PBE run on Mg3ZnO4 (space group C2/m), +1.5% biaxial strain in the (001) plane, other dimensions held finished: minimum optical phonon frequency ω_min at the Γ point (imaginary modes negative) = 129.4 1/cm
PBEsol run on Cd2 Hg2 S1 Se1 Te2 (space group Pmm2), -1.5% equibiaxial strain in (010) finished: volume per atom = 30 Å³/atom
PBE run on hafnium ditelluride, isolated sheet, biaxial strain ε∥ = +1% finished: minimum optical phonon frequency ω_min at the Γ point (imaginary modes negative) = 83.33 1/cm
PBE run on In4Se3S, sheet (remark: doubtful) finished: ionization potential = 6.1 eV
PBE run on Hf2 S8 Sn1 Zr1 (space group I4̄2m) (remark: without LO-TO splitting) finished: highest-frequency Γ mode without LO–TO splitting = 382 1/cm
r2SCAN+D3(BJ) run on PbHgTe2 (space group R3m), +1.2% biaxial strain in the (0001) plane finished: effective mass of electrons = 0.24 m_e
MACE-MPA-0 (machine-learned potential) run on phosphorus pentasulfide (space group Fdd2) (remark: doubtful: it relaxed to a cell whose proportions differ from the given one's by over 8%) finished: volume per atom = 28 Å³/atom
LDA run on Br6 K2 Sn1 Sr1 (space group P4/m), at a pressure of 4 GPa finished: volume per atom = 31 Å³/atom
PET-OMAD-S (machine-learned potential) run on Ge2 Pb1 Sn1 (space group P4̄m2) finished: volume per atom = 30 Å³/atom
GFN1-xTB (tight binding) run on Ga4 In1 P5 (space group I4̄m2) (remark: without LO-TO splitting) finished: highest-frequency Γ mode without LO–TO splitting = 365 1/cm
GFN1-xTB (tight binding) run on Ag1 Cu3 I4 (space group P4̄3m) finished: volume per atom = 31 Å³/atom
PBE run on rock-salt lead telluride (space group Fm3̄m) (remark: doubtful) finished: mean high-frequency relative permittivity = 26.95, orientationally averaged refractive index in the long-wavelength limit = 5.192 [expt.: electronic permittivity = 33 (cubic), refractive index = 5.76 (at 8266 nm)]
PBE+U run on F6 In1 Li1 Ni1 (space group P3̄1c) finished: formation energy per atom = -2.7 eV per atom
optB88-vdW run on C5 Hf2 Ta3 (space group R3̄m), ε_[11̄00] = +1%, uniaxial finished: volume per atom = 12 Å³/atom
PBE run on TaNbO4 (space group Cmmm) finished: a = 7.036 angstrom, length of lattice vector b = 7.042 angstrom, c = 2.906 angstrom, density = 7.792 g/cm^3, mean NN distance = 2.029 angstrom
PBE run on Mg1 Se8 Y4 Zn1 (space group F4̄3m) finished: effective mass of electrons = 0.22 m_e
PBEsol run on O5 Ti1 W1 (space group Pm), -2% equibiaxial strain in (001) finished: mh* (harmonic average over directions) = 1.820 m_e, half-trace of the in-plane stress tensor (compression negative) = -8.543 GPa
PBE+D3(BJ) run on Nb3 Se8 W1 (space group Imm2) (remark: doubtful) finished: DOS near EF (about ±0.4 eV) = 0.591 states/eV per atom
PBE+U run on Ca1 Cr1 Nb1 O6 Pb1 (space group F4̄3m), keeping the SrPbCrNbO₆ lattice finished: magnetic moment = 0.3 Bohr magnetons per atom
PBEsol run on Na4PtPd (space group R-3m) finished: minimum optical phonon frequency ω_min at the Γ point (imaginary modes negative) = 38.58 1/cm
PBE+D3 run on thortveitite-type indium germanate (space group C2/m), at a pressure of 12 GPa finished: mh* (harmonic average over directions) = 1.721 m_e
r2SCAN run on PbCd5S2Se4 (space group Cm), +1.5% uniaxial strain along [010] finished: calculated minimum direct energy gap = 1.728 eV
GFN1-xTB (tight binding) run on As2 Ga4 P1 Sb1 (space group Cm) (remark: without LO-TO splitting) finished: highest-frequency Γ mode without LO–TO splitting = 301 1/cm
PBE run on MgZn3Se4 (space group P3m1) finished: calculated energy band gap = 1.3 eV
optB86b-vdW run on C2 Co3 Fe3 Pb2 (space group Pmmm) (remark: doubtful: it includes the strain energy of another functional's geometry) finished: formation energy per atom = 0.2 eV per atom
r2SCAN+rVV10 run on Ge1 O8 Sn3 (space group I4̄2m) finished: calculated minimum direct energy gap = 1.337 eV
PBEsol run on zinc germanium nitride (space group P3m1), (0001) biaxial strain, ε∥ = +2.25%, ε⊥ = 0 (remark: without LO-TO splitting) finished: highest-frequency Γ mode without LO–TO splitting = 738 1/cm [expt.: unstrained ZnGeN2 (Pna21): highest zone-centre phonon = 785.9 cm⁻¹ (single crystal, polarized micro-Raman)]
PBEsol run on Ge11 Pb5 (space group P3m1) finished: volume per atom = 28 Å³/atom
WC run on fcc cobalt finished: DOS near EF (about ±0.2 eV) = 1.188 states/eV per atom, average vF = 3.683 10⁵ m/s, spin polarisation near the Fermi level = -73.51 %, largest local magnetic moment (spin contribution) = 1.666 μB, C11 = 326.8 GPa, C12 = 192.6 GPa [expt.: C11 = 225 GPa (298 K), C12 = 160 GPa (298 K); Co (cubic close-packed (fcc), nanocrystalline, Fm-3m): ordered moment = 1.8 μB (film, 21.6 nm, for Co, 300 K, SQUID magnetometry)]
rev-vdW-DF2 run on Cl2 Cr1 P2 W1 (space group P6̄m2), at a pressure of 0.5 GPa finished: volume per atom = 16 Å³/atom
rev-vdW-DF2 run on Cd2Bi2Te5 (space group P-3m1), +0.75% uniaxial strain along [1-100] finished: E_strained − E_unstrained = 0.167 meV/atom, uniaxial stress σ (positive in tension) = 0.240 GPa
GLLB-SC run on Mo3 O12 W1, isolated sheet, biaxial strain ε∥ = -2% finished: mh* (harmonic average over directions) = 1.250 m_e